Computed values

1. scandium indium gallium oxide Sc₂InGaO₆ in P-3m1, +0.75% uniaxial strain along [0001]: SevenNet-l3i5 (machine-learned potential) volume 12.7 Å³/atom
2. CdO in F-43m, -0.75% biaxial strain in the (001) plane: PET-OMat-S (machine-learned potential) volume 17.0 Å³/atom [lab value: unstrained CdO (Fm-3m): volume 12.95 Å³/atom (diffraction)]
3. yttrium gallium nitride YGa₄N₅ in C2/m: r²SCAN+D3(BJ) volume 10.4 Å³/atom
4. ordered InSe₀.₅S₀.₅ in R3m, +0.75% biaxial strain in the (0001) plane: PET-OMAD-S+D3(BJ) (machine-learned potential) volume 26.2 Å³/atom
5. ordered Ti₀.₅Zr₀.₅C in P4/mmm: rev-vdW-DF2 volume 11.7 Å³/atom
6. Ti3VC4 in Pm-3m: rev-vdW-DF2 volume 9.8 Å³/atom
7. cesium rubidium lead iodide Cs₂RbPb₃I₉ in P-3m1: PET-OMAD-S (machine-learned potential) volume 48.8 Å³/atom
8. cesium lanthanum tantalum oxide Cs₂LaTa₂O₈ in P4/mmm: SevenNet-0 (machine-learned potential) volume 18.2 Å³/atom
9. CeRu4P12 in Im-3, at 6 GPa: MACE-MPA-0 (machine-learned potential) volume 15.0 Å³/atom
10. barium zirconium ruthenium oxide Ba₂ZrRuO₆ in P4/mmm: PBEsol volume 13.7 Å³/atom
11. α-Sr2VO4 in I4/mmm, -0.75% biaxial strain in the (110) plane: PET-OMat-S (machine-learned potential) volume 13.7 Å³/atom [lab value: unstrained Sr2VO4 (I4/mmm): volume 13.22 Å³/atom (diffraction)]
12. beta-silicon tetrabromide: rev-vdW-DF2 volume 32.7 Å³/atom [lab value: volume 33.91 Å³/atom (147 K, diffraction)]
13. hexagonal zinc selenide: SevenNet-l3i5 (machine-learned potential) volume 23.7 Å³/atom [lab value: volume 22.39 Å³/atom (diffraction)]
14. Sc₂NF₂Br in P-6m2: PET-MAD-S 1.6 (machine-learned potential) volume 14.9 Å³/atom
15. cobalt ruthenium silicide Co₂RuSi₆ in Immm: PBE volume 13.6 Å³/atom
16. Mn2NiCuSb2 in R3m: PET-OMat-S (machine-learned potential) volume 18.1 Å³/atom